Simulation summary

## Bi2EuO4Br in P4/mmm
r2SCAN results
volume per atom: 17.8 Å^3/atom
lab value: volume 17.46 Å³/atom (diffraction)

## IrPS in Pca21
r2SCAN+rVV10 results
volume per atom: 15.1 Å^3/atom

## MnHg2Te3 in P3m1
r2SCAN+rVV10 results
theoretical density: 6.95 g/cc
decomposition energy ΔEd (compound minus competing phases): 13 meV atom⁻¹
cohesive energy of the solid: 2.36 eV/atom

## VNbO5 in P4/nmm
r2SCAN results
ΔHf: -2.71 eV/atom

## CuPt3Mn4Sb4 in P-43m
r2SCAN results
maximum atomic magnetic moment μ_max: 4.15 μB
Js: 0.85 T
absolute spin polarisation at the Fermi level: 51 %
ferromagnetic stabilization energy relative to the lowest competing magnetic order: 108 meV per magnetic atom

## Rb8O3 in Pm-3m
r2SCAN+rVV10 results
volume per atom: 30.9 Å^3/atom

## Na2PdS2 in Immm
HSEsol results
calculated minimum direct band gap: 2.38 eV
theoretical density: 3.72 g/cc
decomposition energy ΔEd (compound minus competing phases): 13 meV atom⁻¹

## Na2RbBO3 in Pmmn
r2SCAN results
volume per atom: 13.6 Å^3/atom
lab value: volume 13.81 Å³/atom (diffraction)

## VAl2BeO6 in Pna21
r2SCAN+U results
bulk modulus B0: 230 GPa

## LuVO3 in Cc
r2SCAN results
remark: the magnetic order is undecided
net magnetization: 0.40 μB/atom

## SrCa5Sn3 in P3m1
PBE results
volume per atom: 37.3 Å^3/atom

## VScCl2F4 in P1, gap: own, wavelength: 589, thickness: 500
r2SCAN+U with independent particles and r2SCAN+U's gap, at long wavelengths results
zero-frequency IPA refractive index n(0): 1.82
Δn(ω→0) in the IPA: 0.164

## Ti3CN in Imm2
r2SCAN results
ΔHf: -1.29 eV/atom

## Al2Pt2La in P4/nmm
r2SCAN results
theoretical density: 9.93 g/cc
decomposition energy ΔEd (compound minus competing phases): 13 meV atom⁻¹
cohesive energy of the solid: 5.69 eV/atom
electronic DOS g(EF): 0.75 per eV per atom

## Tl2SiO3 in C2/m
r2SCAN+rVV10 results
net magnetization: 0.00 μB/atom

## K3SbO3 in R3m
r2SCAN+rVV10 results
ΔHf: -1.55 eV/atom